K2NiF4-type Cs2CdCl4: calculated and measured properties

Formation energy: calculated: SevenNet-l3i5 (machine-learned potential) -1.681 eV/atom; PBE+D3(BJ) -1.969 eV/atom; DFT (PBE) -1.686 eV/atom | lab: -1326 kJ/mol, or -1.963 eV/atom (formation enthalpy, powder, 298.1 K, solution calorimetry)
Volume: calculated: BEEF-vdW 36.28 Å³/atom; PET-OMAD-S (machine-learned potential) 32.74 Å³/atom; optB88-vdW 33.49 Å³/atom; PET-OMat-S (machine-learned potential) 35.46 Å³/atom; r2SCAN meta-GGA 33.95 Å³/atom; SevenNet-l3i5 (machine-learned potential) 35.47 Å³/atom; DFT (PBEsol) 32.81 Å³/atom; DFT (PBE) 35.36 Å³/atom; PBE+D3(BJ) 33.64 Å³/atom; HSE06 hybrid DFT 34.58 Å³/atom; DFT-LDA 30.64 Å³/atom | lab: 33.36 Å³/atom (diffraction)
Lattice constant a: calculated: DFT (PBE) 5.368 Å; HSE06 hybrid DFT 5.334 Å | lab: 5.26 Å (diffraction)
Lattice constant c: calculated: HSE06 hybrid DFT 17.02 Å; DFT (PBE) 17.08 Å | lab: 16.88 Å (diffraction)